Calculated properties

Co7NiTi4 (space group P2/m) / EAM (force field) / lowest zone-centre optic mode frequency (negative when imaginary): 67.12 cm⁻¹
rock-salt ZrC (space group Fm-3m) / PET-OMAD-S (machine-learned potential) / atomic volume: 12.7 A^3/atom [observed: volume 12.98 Å³/atom (298 K, diffraction)]